When MoCo2 (Cmcm) is calculated with DFT-PBEsol, the average volume per atom is 11.6 Å^3/atom.
When β-Si3N4 (P63/m) (-2.25% uniaxial strain along [11-20]) is calculated with MS1, the average volume per atom is 10.3 Å^3/atom. In the lab, unstrained Si3N4 (P63/m) shows a volume of 10.39 Å³/atom (200 K, diffraction).